Simulation summary

LiOH·H2O in Amm2 by DFT-r2SCAN → average volume per atom 7.7 Å^3/atom; vs observed: LiH3O2 (C2/m): volume 7.59 Å³/atom (diffraction)